Computed values

| Crystal | Space group | System | Functional | Remark | Result | experiment |
|---|---|---|---|---|---|---|
| LuScO3 | Pnma | - | r²SCAN | - | magnetic moment 0.00 μB per atom | - |
| Nb3W2Si3C(010) surface | C2/m | - | r2SCAN+rVV10 | - | work function 4.80 eV | - |
| NaGeSiN3 | P21 | - | r2SCAN+rVV10 | - | formation energy -0.83 eV per atom | - |
| Ru2TeS3(0001) surface | R3 | - | r2SCAN+rVV10 | may be polar | surface energy 1.49 J/m² | - |
| Ba12Pd23B | P3m1 | species: H2 O2 | r²SCAN | - | energy given off on taking up H2 1.13 eV per molecule; mass that the first step takes up as H2 0.04 %; energy given off on taking up O2 9.95 eV per molecule; mass that the first step takes up as O2 0.7 % | - |
| LuZrN2 | R-3m | - | r²SCAN | - | theoretical band gap 0.00 eV | - |
| Ga2AsP | Pmc2_1 | - | HSE06 | - | theoretical least direct gap 1.77 eV; theoretical band gap with spin-orbit coupling 1.71 eV | Ga2AsP (alloy, F-43m): band gap = 2.0 eV (300 K); GaP0.5As0.5 (alloy, F-43m): smallest direct gap = 2.04 eV (polycrystal, 1e+17 carriers per cm³, 300 K, electroreflectance) |
| Mg3N2 | R-3c | - | HSE06 | - | theoretical least direct gap 2.31 eV | Mg3N2 (Ia-3): band gap = 2.8 eV |